DFT results

Calculations on Pt2CuNi3 (space group C2/m) with DFT-LDA yield a net magnetization of 0.34 μ_B/atom. Calculations on Ag2CuAu3 (space group C2/m) (uniaxial strain ∥ [010]: +1.5%) with rev-vdW-DF2 yield a mean density of states in a window of roughly ±0.2 eV centred on E_F of 0.269 states/eV per atom. With HSEsol, we obtain for chalcopyrite cadmium tin arsenide (space group I-42d) a computed band gap E_g of 0.18 eV. Experimentally, CdSnAs2 (I-42d) has a band gap of 0.26 eV. Calculations on Zn3Hg2Cd3S8 (space group P3m1) (biaxial ε_∥ = -2%, (0001) plane) with hybrid DFT (HSE06) yield a lowest zone-centre optic mode frequency (negative when imaginary) of 18.68 1/cm. With WC, we obtain for SnCuHf (space group P63mc) a mean density of states in a window of roughly ±0.2 eV centred on E_F of 0.390 states/eV per atom. Calculations on ZnAu2Sr2Si5 (space group Amm2) with DFT (PBEsol) yield a lowest zone-centre optic mode frequency (negative when imaginary) of 69.02 1/cm. Calculations on SrCaO2 (space group I41/amd) (-3% uniaxial strain along [110]) with r²SCAN+D3(BJ)-ATM yield a static dielectric constant κ of 17.7. With DFT (r2SCAN), we obtain for InSc2Y2N5 (space group R3m) (remark: without LO-TO splitting) a highest Γ-point phonon frequency of 618 1/cm. With DFT (r2SCAN), we obtain for Au3SeF2 (space group Immm) (remark: without LO-TO splitting) a highest Γ-point phonon frequency of 271 1/cm. With AM05, we obtain for Cu3Ni2Ag (space group P6/mmm) a formation energy from the elements of 0.22 eV atom⁻¹. With DFT (PBEsol), we obtain for HfCdCu2Se2Te2 (space group Fmm2) (biaxial ε_∥ = +1%, (001) plane) a cell volume per atom of 26.4 Å3/atom. Calculations on CaAuHg3 (space group I4mm) with SOGGA11 yield a cell volume per atom of 25.6 Å3/atom.